Simulation summary

Calculations on trigonal NiAg2CuIn2 (space group P3m1, trigonal) with SOGGA yield a calculated Eg of 0.00 eV. Calculations on trigonal SiP2O6F2 (space group P-3, trigonal) (biaxially strained by -1.5% in the (0001) plane) with HLE16 (remark: doubtful) yield a directionally averaged hole effective mass (harmonic mean) of 3.517 m₀. Calculations on monoclinic C2As2F12N2Te4 (space group P21/c, monoclinic) (pressurized to 4 GPa) with rVV10 yield a lowest q = 0 optical phonon frequency ν_opt (minus sign if imaginary) of 22.45 cm^-1. With DFT-r2SCAN, we obtain for cubic Laves phase YCo2 (space group Fd-3m) (+1.6% biaxial strain in the (111) plane) a calculated Eg of 0.00 eV. Measurements on unstrained YCo2 (Fd-3m) find a band gap of 0 eV (a metal, no gap).